First-principles data

r²SCAN+U predicts that Fr₅Co₂O₇ (Fmm2) has a net magnetic moment of 0.00 μB/atom.
r²SCAN+U predicts that CoReO₄ (Cmmm) has a volume of 10.7 Å³/atom.
r²SCAN+rVV10 gives BaCrSe3 (P-1) a formation energy of -1.38 eV/atom.
r²SCAN gives ScFe₆Sn₆ (P6/mmm) a largest atomic moment of 2.70 μB, a magnetisation of 0.00 T, a size of the spin polarisation at Fermi level of 0.0 % and a lead of parallel spins over the best other order of -11 meV per magnetic atom.
DD-r²SCANH with spin-orbit coupling predicts that CsICl2 (R-3m) has an excess of the least direct gap over the band gap by DD-r2SCANH of 0.23 eV.
r²SCAN+rVV10 gives B1 RbCl a bulk modulus of 19 GPa. Experiment gives it a bulk modulus of 15.6 GPa (rocksalt, 293 K).
r²SCAN predicts that SrNi₂Ga₃ (P6/mmm) has a formation energy of -0.39 eV/atom.
PBEsol+U+V predicts that SrCoMnThO₆ (P1̄) (element: Co) has a mean U by linear response of 8.35 eV, a mean V to the ligands by linear response of 0.97 eV and a d share of the valence-band top by PBEsol+U+V of 12 %.
GGA-PBE gives CsBi (P4₁) a density of 4.61 g/cm³, an energy above competing phases of 41 meV/atom and a cohesive energy of 1.98 eV/atom.
r²SCAN+rVV10 predicts that MgZnF4 (I41/a) has a density of 4.32 g/cm³, an energy above competing phases of 85 meV/atom and a cohesive energy of 4.33 eV/atom.
r²SCAN+U predicts that CsFeGeO₄ (P321) has a density of 4.26 g/cm³ and an energy above competing phases of 71 meV/atom.
r²SCAN predicts that RbKS (P4/nmm) has a net magnetic moment of 0.00 μB/atom.
HSE predicts that ZrOSe (P4/nmm) has a calculated band gap of 1.33 eV.
r²SCAN gives RbFeF₄ (P4/mmm) a net magnetic moment of 0.00 μB/atom.
r²SCAN+U predicts that Sr₂TiReO₆ (I4/m) has a largest atomic moment of 1.21 μB and a magnetisation of 0.00 T.
r²SCAN+U gives MnRu₂O₄ (I4₁md) a density of 6.80 g/cm³.
r²SCAN+rVV10 gives Tl2TiO3 (Pnma) a formation energy of -2.09 eV/atom.
r²SCAN gives CaGd2Se4 (Fd-3m) a formation energy of -2.14 eV/atom.
r²SCAN+rVV10 predicts that SrI₂ (R3̄) has a volume of 70.1 Å³/atom. Experiment gives SrI2 (Pbca) a volume of 41.18 Å³/atom (diffraction).
r²SCAN+rVV10 predicts that YbIBr (I4/m) has a formation energy of -1.93 eV/atom.
r²SCAN gives Ir2Si (Fm-3m) a formation energy of -0.54 eV/atom.
r²SCAN+rVV10 predicts that K₃Th₂Cl₉ (P6₃/mmc) has a calculated least direct gap of 0.88 eV.
r²SCAN+U gives AlTiTaO₆ (P4₂nm) a formation energy of -3.28 eV/atom.
r²SCAN+rVV10 predicts that Li2PdCl4 (C2/m) has a volume of 19.5 Å³/atom.
HSE predicts that MnPS₃ (C2/m) has a calculated band gap of 2.94 eV. In experiments on it, the optical gap is 3.0 eV (monoclinic).
r²SCAN predicts that fergusonite YNbO₄ has a density of 5.53 g/cm³, an energy above competing phases of -113 meV/atom and a cohesive energy of 7.12 eV/atom. Experiment gives YNbO4 (C2/c) a density of 5.52 g/cm³.
GW (G0W0 from r²SCAN) gives SrSiF6 (Cmc21) (start: r²SCAN) a calculated band gap of 12.81 eV.
GGA-PBE predicts that V₁₁Ga₂Al₃ (P4̄m2) has a formation energy of -0.18 eV/atom.
r²SCAN gives Ca₂BN₂(N₃) (P2/m) a net magnetic moment of 0.00 μB/atom.
r²SCAN+rVV10 predicts that K2AgVS4 (I-42m) has a formation energy of -1.05 eV/atom.
HSE gives LaSI (R3̄m) a calculated band gap of 3.52 eV.
r²SCAN gives SrFeO₂F (Ima2) a volume of 12.4 Å³/atom.